DFT results

DFT (r2SCAN) predicts that AsGdGe$_{39}$Se$_{32}$Te$_7$ (space group P1, no. 1) (remark: the magnetic order is undecided) has a largest local moment of 7.00 μ_B, a magnetic polarization J of 0.04 T and an E(lowest non-FM order) − E(FM) of 0.0 meV per magnetic atom.

DFT (r2SCAN) gives BaCoN (space group Pnma) a largest local moment of 1.55 μ_B, a magnetic polarization J of 0.33 T, an unsigned degree of spin polarisation at E$_F$ of 54 % and an E(lowest non-FM order) − E(FM) of 7 meV per magnetic atom.

DFT (r2SCAN) gives Al$_{10}$CoMn$_9$ (space group P4/m, no. 83) a largest local moment of 3.17 μ_B, a magnetic polarization J of 0.06 T, an unsigned degree of spin polarisation at E$_F$ of 14 % and an E(lowest non-FM order) − E(FM) of -43 meV per magnetic atom.

DFT (r2SCAN) predicts that AlMn$_2$Si$_2$ (space group C2/m, no. 12) has a largest local moment of 2.89 μ_B, a magnetic polarization J of 0.00 T, an unsigned degree of spin polarisation at E$_F$ of 0.00 % and an E(lowest non-FM order) − E(FM) of -72 meV per magnetic atom.

HSE06+D3 gives CoO$_2$ (space group R$\bar{3}$m, no. 166) a largest local moment of 1.00 μ_B, a magnetic polarization J of 0.00 T and an E(lowest non-FM order) − E(FM) of -23 meV per magnetic atom.

r2SCAN+rVV10 gives Pd$_{33}$Se$_4$ (space group Cmmm, no. 65) (remark: the magnetic order is undecided) a largest local moment of 0.46 μ_B, a magnetic polarization J of 0.17 T, an unsigned degree of spin polarisation at E$_F$ of 53 % and an E(lowest non-FM order) − E(FM) of 0.0 meV per magnetic atom.

Measurements on BaO3Ru (3C cubic perovskite, Pm-3m) find a saturation moment per atom of 0.16 μB. DFT (r2SCAN) predicts that BaO$_3$Ru (space group P321, no. 150) has a largest local moment of 0.69 μ_B, a magnetic polarization J of 0.00 T and an E(lowest non-FM order) − E(FM) of -29 meV per magnetic atom.

DFT (r2SCAN) predicts that AuFe$_5$Mn$_2$N$_7$ (space group R3m, no. 160) (remark: the magnetic order is undecided) has a largest local moment of 3.16 μ_B, a magnetic polarization J of 0.70 T, an unsigned degree of spin polarisation at E$_F$ of 12 % and an E(lowest non-FM order) − E(FM) of -0.6 meV per magnetic atom.

DFT (r2SCAN) predicts that Ti6O7 (space group R-3) (remark: the magnetic order is undecided) has a largest local moment of 0.34 μ_B, a magnetic polarization J of 0.00 T, an unsigned degree of spin polarisation at E$_F$ of 0.00 % and an E(lowest non-FM order) − E(FM) of -3 meV per magnetic atom.

r2SCAN+rVV10 gives BeHg$_{22}$Mg$_8$RhSe$_{32}$ (space group P1, no. 1) a largest local moment of 1.62 μ_B, a magnetic polarization J of 0.00 T and an E(lowest non-FM order) − E(FM) of -6 meV per magnetic atom.

r2SCAN+U gives HgMn$_6$O$_{13}$ (space group R$\bar{3}$, no. 148) (remark: the magnetic order is undecided) a largest local moment of 2.66 μ_B, a magnetic polarization J of 0.84 T and an E(lowest non-FM order) − E(FM) of 0.0 meV per magnetic atom.

DFT (r2SCAN) gives Fe5Co4Si (space group Cmmm) a largest local moment of 3.00 μ_B, a magnetic polarization J of 2.14 T, an unsigned degree of spin polarisation at E$_F$ of 1 % and an E(lowest non-FM order) − E(FM) of 194 meV per magnetic atom.